compound & space group & system & functional & remark & result & measured \\
\hline
rocksalt indium monotelluride & - & +0.5% (001) biaxial strain & SevenNet-0 (machine-learned potential) & without LO-TO splitting & highest-frequency Γ mode without LO–TO splitting 54 cm^-1 & - \\
TiSnS2Se2 & Pm & - & rev-vdW-DF2 & - & mean atomic volume 23.5 Å³ per atom & - \\
Al2NP & P3m1 & (0001) plane strained biaxially by +1.5%, remaining dimensions unchanged & HSE06+D3(BJ) & - & theoretical E_gap 0.28 eV & - \\
PtCuAl3 & P3m1 & +1% (0001) biaxial strain & EAM (force field) & - & strain energy 1.394 meV per atom; average in-plane stress (σ_xx + σ_yy)/2 (tensile > 0) 1.399 GPa & - \\
Mn2ZnAl & P4/mmm & uniaxial ε_[001] = +1.6%, ε_⊥ = 0 & GGA-PBEsol & - & D(E) averaged from about 0.2 eV below to about 0.2 eV above E_F 0.693 states/eV per atom; ⟨v_F⟩ 3.718 10⁵ m/s; spin polarization P close to the Fermi level -46.50 %; largest atomic spin magnetic moment 2.488 μB; strain energy 1.500 meV per atom; uniaxial stress σ (positive in tension) 2.843 GPa & - \\
Cr3Si-type Nb3Pt & - & -1% (001) biaxial strain & optB88-vdW & - & D(E) averaged from about 0.2 eV below to about 0.2 eV above E_F 1.232 states/eV per atom & - \\
MoSbI & P-6m2 & - & rev-vdW-DF2 & - & D(E) averaged from about 0.2 eV below to about 0.2 eV above E_F 1.086 states/eV per atom & - \\
BaSrZr2O6 & P4/mmm & +3% (001) biaxial strain & HSE06@PBE & - & theoretical direct band gap 5.206 eV & - \\
C54 TiSi2 & Fddd & - & GGA-PBEsol & - & D(E) averaged from about 0.2 eV below to about 0.2 eV above E_F 0.372 states/eV per atom & - \\
orthorhombic perovskite BTO & - & (001) plane strained biaxially by +1%, remaining dimensions unchanged & GLLB-SC & - & theoretical direct band gap 4.847 eV & unstrained BaTiO3 (P4mm): smallest direct gap 3.05 eV (298 K, optical absorption) \\
Au3Sn & Fm-3m & on the lattice of Au3Pb & GGA-PBEsol & - & lowest q = 0 optical phonon frequency ν_opt (minus sign if imaginary) 66.69 cm^-1 & - \\
PtPdNiSi & Pmc2_1 & - & WC & - & theoretical E_gap 0.00 eV & - \\
LiSbVO4 & P4_322 & - & PBE+U & - & length of lattice vector a 6.518 Å; lattice constant c 8.635 Å & - \\
YOs2Si2 & I4/mmm & - & GGA-PBE & - & density ρ 10.34 g/cm3; average nearest-neighbor distance 2.560 Å; length of lattice vector a 4.172 Å; lattice constant c 9.698 Å; ⟨d_NN⟩ (Y site, 18-fold coordination) 3.245 Å & a = 4.135 Å (diffraction) \\
MnFeGaO4 & Imma & - & PBE+U & - & length of lattice vector a 6.066 Å; unit-cell parameter b 6.093 Å; lattice constant c 8.628 Å & - \\
KGeBiBr2 & P-6m2 & under an applied pressure of 1.5 GPa & r²SCAN & - & D(E) averaged from about 0.2 eV below to about 0.2 eV above E_F 1.054 states/eV per atom & - \\